Q: What does r²SCAN give for Mn6Si2B in P-62m?
A: The one-dimensional r.m.s. amplitude of vibration of manganese atoms at 0 K is 0.039 Å, the one-dimensional r.m.s. amplitude of vibration of silicon atoms at 0 K is 0.047 Å and the one-dimensional r.m.s. amplitude of vibration of boron atoms at 0 K is 0.063 Å.

Task: estimate the r²SCAN result for magnesium silicide in Fm-3m (at 600 K).
Answer: phonon thermal conductivity 5.9 W/mK, isotope-pure lattice thermal conductivity (LTC) 6.1 W/mK, lattice thermal conductivity including grain-boundary scattering (100 nm grains) 4.7 W/mK, thermal diffusivity due to phonons 3.1 mm²/s, volumetric heat capacity at constant volume 1.90 MJ/(m³ K) and heat-capacity-weighted relative anharmonic linewidth (% of phonon frequency) 3.2

Task: estimate the r2SCAN with spin–orbit coupling result for TiAsTe in Immm (remark: The undoped crystal's own electrons and holes change the coefficient by 10 μV/K or more up to 10²¹ per cm³ at 300 K, up to 10²¹ at 600 K and up to 10²¹ at 900 K, and the second set's often at heavier doping and lower temperature too. Those values, of which some even have their sign reversed, hang on the overlap, and on giving electrons and holes the same relaxation time. r2SCAN can close a real gap. HSE06 gives these bands no gap).
Answer: thermoelectric power of the undoped crystal parallel to the a axis at 300 K 12 μV K⁻¹, thermoelectric power of the undoped crystal parallel to the a axis at 600 K 8 μV K⁻¹, thermoelectric power of the undoped crystal parallel to the a axis at 900 K 9 μV K⁻¹, Seebeck coefficient Sb of the undoped material at 300 K -8 μV K⁻¹, Seebeck coefficient Sb of the undoped material at 600 K -78 μV K⁻¹ and Seebeck coefficient Sb of the undoped material at 900 K -114 μV K⁻¹

Q: What does r2SCAN with spin–orbit coupling give for holes in strontium borophosphate in P3121?
A: The 300 K Seebeck coefficient when doped to 1e+18 carriers per cubic centimeter is 643 μV K⁻¹, the 300 K Seebeck coefficient when doped to 1e+19 carriers per cubic centimeter is 446 μV K⁻¹, the 300 K Seebeck coefficient when doped to 1e+20 carriers per cubic centimeter is 256 μV K⁻¹ and the 300 K Seebeck coefficient when doped to 1e+21 carriers per cubic centimeter is 89 μV K⁻¹.

Q: What does r2SCAN and HSE06 give for AuF4 in Fdd2 (remark: signs depend on the cell's orientation)?
A: The piezoelectric coefficient d15 is 4.2 pC/N, the piezoelectric coefficient d24 is 3.9 pC/N, the piezoelectric coefficient d31 is -0.8 pC/N, the piezoelectric coefficient d32 is -0.6 pC/N and the piezoelectric coefficient d33 is -4.3 pC/N.

Q: What does r2SCAN+U and HSE06 give for InAlCrF6 in C2?
A: The maximum longitudinal piezoelectric stress coefficient is 0.30 C m⁻², the largest longitudinal piezoelectric modulus d is 8.7 pC/N, the highest piezoelectric d constant for shear deformation is 18.7 pC/N, the absolute hydrostatic piezoelectric constant dh is 7.4 pC/N, the highest longitudinal piezoelectric coefficient g is 112 mV m/N and the max. coupling kt² is 2.0 %.

Q: What does r²SCAN give for double perovskite La2MgGeO6 (remark: without LO-TO splitting)?
A: The ω_max(Γ) is 725 cm-1.

Task: estimate the r²SCAN result for dolomite-type barium titanium borate in R-3 (at 300 K).
Answer: lattice contribution to the thermal conductivity parallel to a 3.5 W/mK, κ_lat (b axis) 3.5 W/mK and phonon thermal conductivity parallel to c 0.93 W/mK

Q: What does GGA-PBEsol give for MnIr4 in I4/m?
A: The electronic mean free path λ at T = 300 K weighted by contribution to the current is 4.9 nm and the magnitude of the current spin polarization is 0.0 %.

Q: What does HSE06 with spin–orbit coupling give for BaSr2Sb2 in P-3m1?
A: The S (undoped, τ ∝ 1/DOS, 900 K) is -295 μV K⁻¹.

Task: estimate the HSE result for BaBS3 in P1.
Answer: high-frequency dielectric constant ε∞ 4.25, optical index n 2.06, birefringence Δn 0.327, R (below Eg) 0.120 and electronic polarisability 15.5 Å³ per formula unit

Q: What does HSE06 with spin–orbit coupling give for electrons in ordered Cd0.2Zn0.8Se in I-4m2?
A: The 600 K Seebeck coefficient when doped to 1e+18 carriers per cubic centimeter is -326 μV K⁻¹, the 600 K Seebeck coefficient when doped to 1e+19 carriers per cubic centimeter is -147 μV K⁻¹ and the 600 K Seebeck coefficient when doped to 1e+20 carriers per cubic centimeter is -43 μV K⁻¹.

Q: What does r²SCAN give for Ba3HfF10 in Cmcm?
A: The nearest-neighbour Hf–F distance is 2.04 Å and the nearest-neighbour Ba–F distance is 2.61 Å.

Task: estimate the r²SCAN result for KCuSe in P63/mmc.
Answer: K-projected mean phonon frequency 119 cm-1, Cu-projected mean phonon frequency 126 cm-1 and Se-projected mean phonon frequency 134 cm-1

Task: estimate the r²SCAN result for LaPd2Al2 in P4/nmm.
Answer: ωp 4.3 eV, rms Fermi velocity 0.43 ×10⁶ m/s, electron–phonon coupling-weighted log-average phonon energy ħω_log 7.0 meV, λ-weighted rms phonon frequency √⟨ω²⟩ 14 meV, λ⟨ω²⟩ 190 meV² and λ-weighted median phonon energy 7.9 meV

Task: estimate the r2SCAN+rVV10 result for Sr3Ga2Sb4 in C2/c (at 600 K).
Answer: phonon frequency at which cumulative κ_lat reaches 50% of the total 31 cm-1 and phonon frequency at which cumulative κ_lat reaches 90% of the total 93 cm-1

Q: What does r²SCAN give for lanthanum titanium oxynitride in I212121 (remark: has imaginary modes)?
A: The most imaginary phonon frequency is -68 cm-1, the upper limit of the phonon spectrum is 888 cm-1 and the highest zone-center longitudinal optical phonon frequency is 888 cm-1.

Task: estimate the HSE result for InCl in Cmcm.
Answer: high-frequency dielectric constant ε∞ 6.09, optical index n 2.47, birefringence Δn 0.323, R (below Eg) 0.179 and electronic polarisability 8.45 Å³ per formula unit

Q: What does r2SCAN+rVV10 give for ZrSe2 in P63mc (at 600 K)?
A: The phonon frequency at which cumulative κ_lat reaches 50% of the total is 49 cm-1 and the phonon frequency at which cumulative κ_lat reaches 90% of the total is 125 cm-1.

Task: estimate the r²SCAN result for YSc3O6 in P21/m.
Answer: mean static relative permittivity εs 18.9, mean polar phonon frequency 81 meV and mean energy of the phonon modes ⟨Eph⟩ 45 meV

Task: estimate the r²SCAN result for NaScAs2O7 in C2.
Answer: powder d_eff 1.10 pm/V, largest nonlinear optical coefficient d with fundamental and second harmonic polarised in the same direction 1.79 pm/V and Miller's rule coefficient Δ 0.113 pm/V

Q: What does HSE06 with spin–orbit coupling give for holes in YAuPb in F-43m?
A: The 900 K Seebeck coefficient when doped to 1e+18 carriers per cubic centimeter is -46 μV K⁻¹, the 900 K Seebeck coefficient when doped to 1e+19 carriers per cubic centimeter is -42 μV K⁻¹, the 900 K Seebeck coefficient when doped to 1e+20 carriers per cubic centimeter is 1 μV K⁻¹ and the 900 K Seebeck coefficient when doped to 1e+21 carriers per cubic centimeter is 54 μV K⁻¹.

Task: estimate the r2SCAN+U and HSE06 result for MgFe2PdO6 in R3.
Answer: elastic tensor component C15 12.1 GPa

Task: estimate the r²SCAN result for Ir3Si in I4/mcm.
Answer: percentage change in lattice constant a for a volume change of 1% 0.37 and percentage lattice strain Δc/c at 1% volume dilatation 0.26

Task: estimate the r2SCAN+U and HSE06 result for cesium manganate in Pnma.
Answer: total (electronic + ionic) dielectric constant 7.3

Q: What does HSE06 with spin–orbit coupling give for holes in germanium in P43212?
A: The 600 K Seebeck coefficient when doped to 1e+18 carriers per cubic centimeter is 632 μV K⁻¹, the 600 K Seebeck coefficient when doped to 1e+19 carriers per cubic centimeter is 435 μV K⁻¹, the 600 K Seebeck coefficient when doped to 1e+20 carriers per cubic centimeter is 243 μV K⁻¹ and the 600 K Seebeck coefficient when doped to 1e+21 carriers per cubic centimeter is 91 μV K⁻¹.

Q: What does r2SCAN with spin–orbit coupling give for holes in ZnSnSbAs in R3m (remark: The undoped crystal's own electrons and holes change the coefficient by 10 μV/K or more up to 10¹⁹ per cm³ at 300 K, up to 10²⁰ at 600 K and up to 10²⁰ at 900 K, and the second set's often at heavier doping and lower temperature too. Those values, of which some even have their sign reversed, hang on the overlap, and on giving electrons and holes the same relaxation time. r2SCAN can close a real gap. HSE06 gives these bands a gap of 0.24 eV)?
A: The peak relaxation-time-normalized power factor at 600 K with S at least 100 μV K⁻¹ in absolute value is 16 ×10¹⁰ W/(m K² s).

Q: What does r2SCAN+U give for iron(II) titanate in Cc (remark: without LO-TO splitting)?
A: The ω_max(Γ) is 757 cm-1.
When FeTiO3 (ilmenite, R-3) is measured, the highest zone-centre phonon is 681.7 cm⁻¹ (300 K, Raman spectroscopy).

Q: What does r2SCAN with spin–orbit coupling give for holes in molybdenum ditelluride in P-6m2 (remark: The undoped crystal's own electrons and holes change the coefficient by 10 μV/K or more up to 10¹⁹ per cm³ at 900 K, and the second set's often at heavier doping and lower temperature too. Those values hang on the gap, and on giving electrons and holes the same relaxation time. r2SCAN usually makes a gap too narrow. HSE06 gives these bands a gap of 1.25 eV)?
A: The 900 K Seebeck coefficient when doped to 1e+18 carriers per cubic centimeter is 200 μV K⁻¹, the 900 K Seebeck coefficient when doped to 1e+19 carriers per cubic centimeter is 486 μV K⁻¹, the 900 K Seebeck coefficient when doped to 1e+20 carriers per cubic centimeter is 308 μV K⁻¹ and the 900 K Seebeck coefficient when doped to 1e+21 carriers per cubic centimeter is 159 μV K⁻¹.

Q: What does r2SCAN with spin–orbit coupling give for holes in BiSiTe3 in P-31m (remark: The undoped crystal's own electrons and holes change the coefficient by 10 μV/K or more up to 10¹⁹ per cm³ at 600 K and up to 10¹⁹ at 900 K, and the second set's often at heavier doping and lower temperature too. Those values, of which some even have their sign reversed, hang on the gap, and on giving electrons and holes the same relaxation time. r2SCAN usually makes a gap too narrow. HSE06 gives these bands a gap of 0.34 eV)?
A: The 900 K Seebeck coefficient when doped to 1e+18 carriers per cubic centimeter is -39 μV K⁻¹, the 900 K Seebeck coefficient when doped to 1e+19 carriers per cubic centimeter is 154 μV K⁻¹, the 900 K Seebeck coefficient when doped to 1e+20 carriers per cubic centimeter is 240 μV K⁻¹ and the 900 K Seebeck coefficient when doped to 1e+21 carriers per cubic centimeter is 100 μV K⁻¹.

Task: estimate the r²SCAN result for Er2(C2O4)(HPO3)2·4H2O in P-1.
Answer: upper limit of the phonon spectrum 3701 cm-1, highest zone-center longitudinal optical phonon frequency 3701 cm-1, average phonon frequency 876 cm-1, Debye temperature from the mean lattice vibrational frequency 1680 K, widest gap in the phonon density of states 822 cm-1 and zero-point energy 162.9 meV/atom

Task: estimate the r2SCAN with spin–orbit coupling result for electrons in InAl2P3 in Cc.
Answer: maximum PF/τ at 300 K 8.7 ×10¹⁰ W/(m K² s), maximum PF/τ at 600 K 26 ×10¹⁰ W/(m K² s) and maximum PF/τ at 900 K 47 ×10¹⁰ W/(m K² s)